Computed values

- Zn2HfGeO6 [R3, rhombohedral]: PBE0@PBE calculated minimum direct energy gap 5.725 eV
- LaNbO4 (lanthanum niobate) [P-4m2, tetragonal], lattice parameters set to YNbO4 values: HSE06+D3(BJ) calculated minimum direct energy gap 2.672 eV; vs experiment: unstrained LaNbO4 (monoclinic fergusonite, C2/c): band gap 4.35 eV (powder, UV-vis diffuse reflectance)
- PbSi2C3 [P6_3mc, hexagonal], biaxially strained by +3% in the (11-20) plane: DFT (LDA) (remark: doubtful: the gap is so narrow that the bands may be crossed or inverted) calculated minimum direct energy gap 0.746 eV
- cubic BaTiO3 [Pm-3m], -3.6% uniaxial strain along [110], other dimensions held: HSE03 calculated minimum direct energy gap 2.892 eV; vs experiment: unstrained BaTiO3 (Pm-3m): band gap 3.41 eV (thermal gap from high-temperature equilibrium conductivity (above 600 C), conductivity minimum vs PO2)
- PbS [Fm-3m], on the lattice of BaS: hybrid DFT (HSE06) calculated minimum direct energy gap 1.532 eV; vs experiment: unstrained PbS (rocksalt, Fm-3m): smallest direct gap 0.41 eV (300 K)
- LaAlO3 (LAO) [P3m1, trigonal]: B3LYP calculated minimum direct energy gap 4.752 eV; vs experiment: LaAlO3 (R-3c): band gap 5.6 eV (single crystal, optical measurement)
- high quartz (silica): DFT (PBEsol) calculated minimum direct energy gap 5.897 eV; vs experiment: SiO2 (P42/mnm): optical gap 8.75 eV (single crystal, 290 K, optical absorption threshold)
- W4S3Se5 [P3m1, trigonal], biaxially strained by +1% in the (0001) plane: DFT (r2SCAN) calculated minimum direct energy gap 1.047 eV
- In2AlP3 [P3m1, trigonal], lattice parameters set to In2AlAs3 values: GW (G₀W₀@PBE) calculated minimum direct energy gap 1.054 eV
- monoclinic tungsten(VI) oxide [P2_1/c, monoclinic]: HSE06@PBE calculated minimum direct energy gap 2.956 eV; vs experiment: smallest direct gap 3.5 eV (direct optical gap, photoelectrochemical)
- BiYO2Te [I4mm, tetragonal], under uniaxial strain of +0.8% in the [100] direction: GLLB-SC calculated minimum direct energy gap 2.490 eV
- hafnon (hafnium silicate), [100]–[001] shear strain: +2.25%: DFT (PBE) calculated minimum direct energy gap 5.639 eV